compound & symmetry & system & method & mean atomic volume [Å^3/atom] & expt. \\
\hline
Ba$_{2}$SrTi$_{3}$O$_{9}$ & P3m1 & (001) biaxial strain, ε = -0.75% & PBE & 13.0 & - \\
ordered Hf$_{0.75}$Ti$_{0.25}$O$_{2}$ & P-4m2 & - & LDA & 10.3 & - \\
TiO$_{2}$ & P6$_{2}$22 & - & Buckingham (force field) & 21.4 & TiO2 (P42/mnm): volume 10.41 Å³/atom (diffraction) \\
ZrMoN$_{2}$ & R-3m & - & PET-OMat-S (machine-learned potential) & 11.0 & - \\